Measurements on As2 Fe2 Sr1 (I4/mmm) find a highest zone-centre phonon of 264 cm⁻¹ (tetragonal ThCr2Si2 type, 300 K, polarized Raman scattering).
Task: estimate the r²SCAN result for As2 Fe2 Sr1 (space group I4/mmm) (remark: without LO-TO splitting).
Answer: highest phonon wavenumber at q = 0 (without LO–TO splitting) 270 1/cm

Q: What does r²SCAN give for Ba1 Ge4 O9 (space group P321) (remark: without LO-TO splitting)?
A: The highest phonon wavenumber at q = 0 (without LO–TO splitting) is 901 1/cm.